First-principles data

In experiments on unstrained ZnSe (P63mc), the volume is 22.39 Å³/atom (diffraction).
Q: What does DFT-PBEsol give for 2H-zinc selenide (uniaxially strained by +1% along [0001])?
A: The volume is 22 Å³/atom.